Calculations on CsSrBr3 (cesium strontium bromide) (Pnma, #62) with GGA-PBEsol yield an average volume per atom of 39.4 Å³/atom.
With MACE-MPA-0+D3(BJ) (machine-learned potential), we obtain for m-hafnium oxide an average volume per atom of 11.6 Å³/atom. As measured, HfO2 (P21/c) has a volume of 11.53 Å³/atom (diffraction).
With GGA-PBEsol, we obtain for Ga6PN5 (Cm, #8) an average volume per atom of 12.6 Å³/atom.
Calculations on Ir3Ag (Pm-3m, #221) with GGA-PBE yield an average volume per atom of 15.2 Å³/atom.
Calculations on monoclinic niobium ditelluride (C2/m, #12) with GGA-PBEsol yield an average volume per atom of 25.3 Å³/atom. In the lab, it shows a volume of 26.20 Å³/atom (diffraction).
Calculations on ordered ZnS0.5Se0.5 (P63mc, #186) with PET-OMat-S+D3(BJ) (machine-learned potential) yield an average volume per atom of 21.0 Å³/atom.
With PET-MAD-S 1.6 (machine-learned potential), we obtain for GaCu2Sr (R-3m, #166) an average volume per atom of 20.7 Å³/atom. As measured, it has a volume of 20.96 Å³/atom (diffraction).
Calculations on ZrSiC2 (R3m, #160) with GGA-PBE yield an average volume per atom of 13.4 Å³/atom.
With DFT-LDA, we obtain for β-indium monoselenide an average volume per atom of 28.1 Å³/atom.
Calculations on Bi2Te2Se (R3m, #160) with PBE+D3(BJ) yield an average volume per atom of 31.6 Å³/atom.
Calculations on TaNbAsP (Imm2) with PET-MAD-S 1.6 (machine-learned potential) yield an average volume per atom of 16.7 Å³/atom.
With rev-vdW-DF2, we obtain for ordered Hf0.5Zr0.5S0.5Se1.5 (C2/m, #12) an average volume per atom of 24.3 Å³/atom.
Calculations on ordered AlSb0.2P0.2As0.6 (Cm, #8) with GFN1-xTB (tight binding) yield an average volume per atom of 22.2 Å³/atom.
Calculations on Sr2GaTaO6 (strontium gallium tantalate) (I4/m, #87) with GGA-PBEsol yield an average volume per atom of 12.2 Å³/atom. In experiments on Sr2GaTaO6 (I4/m), the volume is 12.27 Å³/atom (298 K, diffraction).
Calculations on ordered Ge0.5Sn0.5O2 (Cmmm, #65) with GGA-PBEsol yield an average volume per atom of 11.2 Å³/atom.
Calculations on K4HgAsP (R3m) with r²SCAN yield an average volume per atom of 36.9 Å³/atom.